| Crystal | Symmetry | Case | Functional | Volume per atom [Å³/atom] | experiment |
|---|---|---|---|---|---|
| L10 TiAl | - | - | EAM (force field) | 17.4 | - |
| rutile-type OsO2 | - | +1% biaxial strain in the (001) plane | PET-OMAD-S (machine-learned potential) | 10.6 | unstrained OsO2 (P42/mnm): volume 10.75 Å³/atom (diffraction) |
| tetragonal LiAg | No. 129 | 2 + 2 superlattice | DFT (r2SCAN) | 16.6 | LiAg (Pm-3m): volume 15.90 Å³/atom (diffraction) |
| zinc-blende AlP | - | - | PET-OMAD-S (machine-learned potential) | 20.5 | - |
| hexagonal BaSn5 | No. 191 | - | DFT (r2SCAN) | 31.9 | - |
| MgNi2Sn | Fm-3m | - | SCAN | 14.0 | volume 14.17 Å³/atom (diffraction) |
| hexagonal CdSe | - | - | DFT (PBEsol) | 28.3 | volume 28.05 Å³/atom (diffraction) |
| hexagonal MoP | No. 187 | at 4 GPa | DFT (PBEsol) | 13.9 | MoP (P-6m2) at ambient pressure: volume 14.35 Å³/atom (diffraction) |
| tetragonal HfTaC2 | No. 123 | - | DFT (PBE) | 11.8 | - |
| tetragonal Sr2H2BrCl | No. 99 | - | DFT (PBEsol) | 19.9 | - |
| 6H-SiC | - | +3% uniaxial strain along [0001] | DFT (PBEsol) | 10.6 | unstrained SiC (6-layer polytype, P63mc): volume 10.36 Å³/atom (diffraction) |
| cubic BAs | - | at 10 GPa | DFT (r2SCAN) | 12.9 | BAs (F-43m) at ambient pressure: volume 13.63 Å³/atom (diffraction) |